Simulation summary

At the hybrid DFT (HSE06) level, Y4Sc2AlInN8 (Pm) shows a calculated direct band gap of 1.652 eV.

Experimentally, CdCl2 (R-3m) has a band gap of 6.4 eV (single crystal, near-normal-incidence reflectance). According to HSE06@PBE, CdCl2 (cadmium chloride) (Pnnm) has a calculated direct band gap of 4.047 eV.

At the hybrid DFT (HSE06) level, cubic lead titanate (Pm-3m) shows a calculated direct band gap of 2.776 eV.

According to mBJ, ordered Na0.5Li0.5C (C2/c) (-0.75% biaxial strain in the (001) plane) has a calculated direct band gap of 4.925 eV.

According to HSE06@PBE, Hf3SSe5 (R3) (+1% biaxial strain in the (0001) plane) has a calculated direct band gap of 2.158 eV.

At the hybrid DFT (HSE06) level, a two-dimensional structure of HfSe2 (hafnium diselenide) shows a calculated direct band gap of 2.241 eV.

At the DFT-PBE level, CuPt-ordered Ga0.5Al0.5As (R3m) shows a calculated direct band gap of 0.761 eV.

At the DFT-PBE level, SrAl2HfO6 (strontium aluminum hafnium oxide) (P4/mmm) shows a calculated direct band gap of 2.850 eV.

According to rSCAN, SrCaHf2O6 (Fm-3m) has a calculated direct band gap of 4.273 eV.

At the HSE06@PBE level, AlGaHfMoO8 (Cm) (-2.4% biaxial strain in the (010) plane) shows a calculated direct band gap of 3.830 eV.

According to HSE06@PBE, NaLaMoO5 (sodium lanthanum molybdenum oxide) (P4/nmm) has a calculated direct band gap of 4.946 eV.

At the HSE06@PBE level, CuAu-ordered Ga0.5Al0.5N (-0.5% biaxial strain in the (110) plane) shows a calculated direct band gap of 3.973 eV.

According to HSEsol, a sheet of SnPtSe4 has a calculated direct band gap of 1.957 eV.

Experimentally, Mg0.5Zn0.5O (alloy, P63mc) has a band gap of 4.5 eV (film). At the HSE06@PBE level, ordered Mg0.5Zn0.5O (R3m) (+3% biaxial strain in the (0001) plane, other dimensions held) shows a calculated direct band gap of 3.143 eV.

At the DFT-PBE level, TiSi4C5 (R3m) (at 4 GPa) shows a calculated direct band gap of 1.574 eV.

According to DFT (LDA), a two-dimensional structure of LiBiBr4 (lithium bismuth bromide) (+1% biaxial strain in its plane) has a calculated direct band gap of 2.642 eV.